Compound	Space group	Case	Method	Remark	Result	measured
ReMoS₄	Cm	nanosheet, 2 layers	rev-vdW-DF2	-	DOS near E_F (about ±0.2 eV) 0.464 states/eV per atom	-
(100)-oriented Ni₃Mo surface	Pmmn	8.3 Å film	LDA	-	work function φ 5.34 eV	-
SnGe₃Si₈	P1	substitutional In impurity at the Si site (In_Si) (site 2 of 8), 1 in 16	r²SCAN	-	computed E_LUMO − E_HOMO 0.000 eV	-
Ga₆TeSe₅	-	nanosheet	GGA-PBE	doubtful	IP 5.49 eV	-
L12 Cu3Au	Pm-3m	neutral Au vacancy, 32-atom cell, Cu-rich	GGA-PBE	-	E_form 1.27 eV	-
ordered Si₀.₅Ge₀.₂₅Sn₀.₂₅	P3m1	neutral Sn vacancy (V_Sn), 36-atom cell, from the pure elements	PET-OMat-S (machine-learned potential)	-	E_form 2.73 eV	-
IrGe	Pnma	-	r²SCAN	-	a-axis length 5.573 Å; unit cell dimension b 3.579 Å; c 6.288 Å; density 14.03 g/cm^3; mean nearest-neighbour distance 2.482 Å; shortest interatomic contact 2.482 Å	a = 5.605, b = 3.484, c = 6.296 Å (orthorhombic MnP-type, Pnma setting, single crystal X-ray diffraction, on the paper's own axes)
Li₃PS₄	I4̄2m	-	r²SCAN	-	cell volume per atom 19.5 Å^3/atom	-